First-principles data

Within SevenNet-0 (machine-learned potential), ZrNbPt₂Pd₄ (space group P4/mmm, no. 123) is found to have a volume per atom of 16.2 Å³ per atom. Pb₅S₂SeTe₂ (space group I4mm, no. 107) (at 6 GPa) was studied in TM, where its volume per atom equals 27.1 Å³ per atom. Within r²SCAN, HgS (mercury sulfide) (space group P3m1, no. 156) is found to have a volume per atom of 26.2 Å³ per atom. As measured, HgS (F-43m) has a volume of 25.05 Å³/atom (diffraction). Within PBEsol, AgSnTlS₃ (space group Cmcm, no. 63) is found to have a volume per atom of 22.5 Å³ per atom.